DFT results

Task: estimate the DFT-PBEsol result for Cu2CdTiS4 [I-42m, #121] ([100] axis strained uniaxially by -1%).
Answer: computed lowest direct bandgap 0.790 eV

Task: estimate the DFT (r2SCAN) result for TiRh2In [P4/mmm, #123].
Answer: ρ_calc 9.793 g/cm³, mean nearest-neighbour (NN) spacing 2.700 Å, unit-cell parameter a 3.193 Å, unit-cell parameter c 6.129 Å and ⟨d_NN⟩ (In site, 14-fold coordination) 2.945 Å

Task: estimate the DFT (r2SCAN) result for Sc3In3AlN7 [R3m].
Answer: average volume per atom 11.5 Å^3/atom

Q: What does AM05 give for Ga2AlBN4 [R3m, #160]?
A: The electron band mass is 0.41 m0.

Q: What does hybrid DFT (HSE06) give for Ru2CuAl3 [Amm2]?
A: The E_f is -0.46 eV atom⁻¹.

Q: What does hybrid DFT (HSE06) give for Mo5WH6 [P-62m, #189]?
A: The v_L (polycrystal) is 6.886 km s⁻¹, the shear sound speed (polycrystalline) is 3.864 km s⁻¹ and the Θ_D (elastic) is 625.3 K.

Task: estimate the PET-OMAD-S (machine-learned potential) result for ScZnPO [P4/nmm, #129].
Answer: lowest Γ-point phonon frequency excluding acoustic modes (imaginary reported as negative) 35.55 cm-1

Task: estimate the DFT (r2SCAN) result for Ag2AsS3 [Imm2, #44] (-3% biaxial strain parallel to (100)) (remark: doubtful).
Answer: E_strain 10.30 meV atom⁻¹

Q: What does BEEF-vdW give for Mg6Ga3Si2Ge [C2]?
A: The E_f is -0.09 eV atom⁻¹.

Task: estimate the DFT-PBEsol result for GaAl2Sb3 [Imm2, #44].
Answer: E_f -0.11 eV atom⁻¹

Task: estimate the DFT (r2SCAN) result for Sc2GeMoO8 [I-4] (remark: doubtful).
Answer: hole effective mass (harmonic mean over directions) 2.825 m0

Q: What does DFT (r2SCAN) give for InY4Zn2Al [R-3m, #166]?
A: The N(E) within ~0.2 eV of E_F is 0.560 states/eV per atom.

Q: What does BLYP give for Ca2Si3 [Immm]?
A: The E_f is -0.27 eV atom⁻¹.

Task: estimate the DFT-PBEsol result for Co2NiCdN [P4/mmm] (on the lattice of Co2NiZnN).
Answer: lowest Γ-point phonon frequency excluding acoustic modes (imaginary reported as negative) 159.4 cm-1

Q: What does PET-MAD-S 1.6 (machine-learned potential) give for Zr3C2 [P-3m1, #164] (+0.75% biaxial strain parallel to (11-20))?
A: The average volume per atom is 16.2 Å^3/atom.

Task: estimate the DFT-PBEsol result for RbKLaYO4 [P2/m, #10].
Answer: electron band mass 0.66 m0

Q: What does DFT-PBEsol give for BaAg2SiS4 [I222]?
A: The bulk modulus B_0 is 50 GPa.

Task: estimate the DFT (r2SCAN) result for MnTeF [P3m1, #156] (remark: not the ground state).
Answer: net magnetic moment μ 1.47 μ_B/atom

Task: estimate the v2-sregTM result for Hf3TaCN3 [P3m1, #156].
Answer: N(E) within ~0.2 eV of E_F 0.241 states/eV per atom

Task: estimate the DFT (r2SCAN) result for Ti2H [C2/m, #12].
Answer: N(E) within ~0.2 eV of E_F 1.014 states/eV per atom, average electron speed at the Fermi level 3.566 10⁵ m/s, polarization-averaged intraband plasma energy 5.637 eV and orientation-averaged ρλ product 5.985 10⁻¹⁶ Ω m²

Task: estimate the hybrid DFT (HSE06) result for SrTiN2 [I-42d].
Answer: computed E_g 3.63 eV
Measurements on SrTiN2 (P4/nmm) find a band gap of 1.63 eV (polycrystal, optical absorption edge).

Task: estimate the PET-OMat-S (machine-learned potential) result for Sn2Cd3SSe4 [R3m, #160] (in the Sn2Ge3SSe4 lattice) (remark: without LO-TO splitting).
Answer: highest phonon wavenumber at q = 0 (without LO–TO splitting) 185 cm-1

Task: estimate the r²SCAN+rVV10 result for Ba2FeO3 [Immm, #71].
Answer: average volume per atom 17.2 Å^3/atom

Task: estimate the r²SCAN+D4 result for LaSeO3H [P21/m, #11] (in the LaSeO3F lattice).
Answer: computed lowest direct bandgap 3.164 eV